* HfTaW4 (No. 216), in the HfZrW4 lattice: DFT-r2SCAN density of states within about 0.2 eV of the Fermi level 0.425 states/eV per atom
* B2 FeCo (No. 221): PW91 density of states within about 0.2 eV of the Fermi level 0.718 states/eV per atom, mean Fermi velocity 3.869 10⁵ m/s, spin polarisation near the Fermi level -55.90 %, largest spin moment on one atom 2.775 μB; vs experiment: ordered moment 2.9 μB (for Fe, ordered alloy, neutron diffraction and magnetometer)
* TaWS4 (P-6m2): rSCAN density of states within about 0.2 eV of the Fermi level 0.376 states/eV per atom
* D022 Ni3Cr: PW91 (remark: not the ground state) density of states within about 0.2 eV of the Fermi level 0.934 states/eV per atom, mean Fermi velocity 2.514 10⁵ m/s, spin polarisation near the Fermi level 36.90 %, largest spin moment on one atom 1.276 μB
* Cu2Hg2N (No. 123): LDA (VWN) density of states within about 0.2 eV of the Fermi level 0.357 states/eV per atom
* Au7GeSi (No. 156): DFT-PBE density of states within about 0.2 eV of the Fermi level 0.315 states/eV per atom
* Ge3C (C2/m), +2% biaxial strain in the (010) plane: r²SCAN+rVV10 density of states within about 0.2 eV of the Fermi level 0.055 states/eV per atom
* Pt: DFT-PBE density of states within about 0.2 eV of the Fermi level 1.888 states/eV per atom, mean Fermi velocity 4.041 10⁵ m/s, shear modulus (Hill average) 55.81 GPa, Young's modulus (Hill average) 155.8 GPa, elastic constant C11 307.9 GPa, elastic constant C12 220.2 GPa; vs experiment: shear modulus 61 GPa (fcc), Young's modulus 172 GPa (293 K), C11 348.7 GPa (single crystal, 300 K, inelastic X-ray scattering), C12 251 GPa (cubic, single crystal, 298 K)
* P2O3 (No. 164), at 3 GPa: DFT-PBE density of states within about 0.2 eV of the Fermi level 0.132 states/eV per atom
* NiAg2Al5 (No. 25), biaxially strained by +2.4% in the (001) plane, cell otherwise fixed: DFT-r2SCAN density of states within about 0.2 eV of the Fermi level 0.318 states/eV per atom
* SrIr2 (No. 227): DFT-PBE density of states within about 0.2 eV of the Fermi level 1.002 states/eV per atom
* Mn2FePd3 (No. 65), +3.6% [100]/[001] shear strain: LAK density of states within about 0.2 eV of the Fermi level 0.466 states/eV per atom, spin polarisation near the Fermi level -49.48 %, largest spin moment on one atom 3.943 μB
* Cd3CTe (No. 47), at 4 GPa: revTPSS density of states within about 0.2 eV of the Fermi level 0.221 states/eV per atom
* ZrW2N3 (No. 139): r²SCAN+SOC density of states within about 0.2 eV of the Fermi level 0.484 states/eV per atom
* Ti3VAl2C2 (No. 156), biaxially strained by +2% in the (0001) plane, cell otherwise fixed: DFT (LDA) density of states within about 0.2 eV of the Fermi level 0.474 states/eV per atom
* Ti2MnFe (P4/mmm): DFT-PBE density of states within about 0.2 eV of the Fermi level 0.623 states/eV per atom, mean Fermi velocity 3.903 10⁵ m/s, spin polarisation near the Fermi level -45.37 %, shear modulus (Hill average) 83.86 GPa, Young's modulus (Hill average) 217.9 GPa, elastic constant C11 339.4 GPa
* GaAlAs2 (No. 123): DFT-PBEsol density of states within about 0.2 eV of the Fermi level 0.494 states/eV per atom, mean Fermi velocity 6.818 10⁵ m/s
* V3BiSb (No. 166), +1% (0001) biaxial strain: MS2 density of states within about 0.2 eV of the Fermi level 1.008 states/eV per atom
* Pt2Au2CdGe (No. 187): DFT-PBEsol density of states within about 0.2 eV of the Fermi level 0.402 states/eV per atom
* γ-TiH (No. 131): DFT (LDA) density of states within about 0.2 eV of the Fermi level 0.593 states/eV per atom, mean Fermi velocity 2.571 10⁵ m/s
* InSb (No. 129): PBE+D3(BJ) (remark: doubtful) density of states within about 0.2 eV of the Fermi level 0.262 states/eV per atom, mean Fermi velocity 6.338 10⁵ m/s
* MgGa3 (No. 221): DFT (LDA) density of states within about 0.2 eV of the Fermi level 0.347 states/eV per atom, mean Fermi velocity 12.85 10⁵ m/s
* CsLaTi2S6 (No. 187), at 4.5 GPa: DFT (LDA) density of states within about 0.2 eV of the Fermi level 0.294 states/eV per atom
* TaVC2 (P-6m2), on the lattice of TaNbC2: DFT-PBE density of states within about 0.2 eV of the Fermi level 0.573 states/eV per atom, mean Fermi velocity 2.894 10⁵ m/s
* HfN (No. 194): DFT-PBEsol density of states within about 0.2 eV of the Fermi level 0.371 states/eV per atom
* Co4N (Pm-3m): DFT-r2SCAN density of states within about 0.2 eV of the Fermi level 0.964 states/eV per atom, spin polarisation near the Fermi level -77.36 %, largest spin moment on one atom 2.077 μB; vs experiment: Co4N (Pm-3m): ordered moment 1.48 μB (film, for Co, 300 K, XMCD)
* A15 Nb3Au: DFT-PBEsol density of states within about 0.2 eV of the Fermi level 1.459 states/eV per atom
* Ti2Nb2VN5 (I4mm), +2% biaxial strain in the (100) plane, other dimensions held: DFT-PBEsol density of states within about 0.2 eV of the Fermi level 0.536 states/eV per atom, mean in-plane stress, positive in tension 12.72 GPa
* D019 Ti3Sn (P63/mmc), at 6 GPa: DFT-PBEsol density of states within about 0.2 eV of the Fermi level 0.983 states/eV per atom, melting point 1973 K; vs experiment: Ti3Sn (P63/mmc) at ambient pressure: melting point 1670 °C
* PbSn (I-4m2): DFT-PBEsol density of states within about 0.2 eV of the Fermi level 0.586 states/eV per atom, mean Fermi velocity 11.53 10⁵ m/s
* SnSi3 (No. 166), in the GeSi3 lattice: DFT-PBE density of states within about 0.2 eV of the Fermi level 0.075 states/eV per atom
* Y2Mg3Cd5 (No. 38): vdW-DF-C09 density of states within about 0.2 eV of the Fermi level 0.540 states/eV per atom